Calculated properties

compound & symmetry & case & method & remark & result & measured \\
\hline
MgCd$_{5}$S$_{6}$ & Cm & -2.4% biaxial strain in the (010) plane & WC & - & calculated band gap 1.41 eV & - \\
Ti3Mo2 & R-3m & +2% biaxial strain in the (0001) plane, other dimensions held & HISS & - & calculated band gap 0.00 eV & - \\
VNi & P2$_{1}$/m & - & DFT (r2SCAN) & - & density of states within about 0.2 eV of the Fermi level 1.169 states/eV per atom; mean Fermi velocity 2.575 10⁵ m/s & - \\
MgTi2C & R3m & - & DFT (r2SCAN) & - & volume 15.5 Å³/atom & - \\
delafossite cuprous aluminate & R$\bar{3}$m & +1.6% uniaxial strain along [11-20], other dimensions held & hybrid DFT (HSE06) & - & calculated smallest direct gap 4.016 eV & - \\
copper gallium telluride & Cm & - & DFT (r2SCAN) & - & density of states within about 0.4 eV of the Fermi level 0.172 states/eV per atom & - \\
Ba$_{4}$SiGeS$_{4}$Se$_{4}$ & Pm & - & hybrid DFT (HSE06) & doubtful: it includes the strain energy of another functional's geometry & energy of mixing from Ba2SiS2Se2 and Ba2GeS2Se2 in the P21/m structure 0.618 meV/atom & - \\
LaAgOSe & P4/nmm & +1% uniaxial strain along [001] & r²SCAN+D3(BJ)-ATM & - & volume 19.9 Å³/atom & - \\
Ta4SnC2As & P-6m2 & - & hybrid DFT (HSE06) & - & calculated band gap 0.00 eV & - \\
SrAgBi & P6$_{3}$mc & - & GAM & doubtful: it relaxed to a cell whose proportions differ from the given one's by over 8% & volume 32.4 Å³/atom & SrAgBi (P63/mmc): volume = 29.10 Å³/atom (diffraction) \\
MgCu2O3 & Pmmn & - & r²SCAN+rVV10 & - & volume 9.8 Å³/atom & volume = 9.94 Å³/atom (diffraction) \\
I$_{3}$F & Cmc2$_{1}$ & - & sX-LDA & - & calculated band gap 1.48 eV & - \\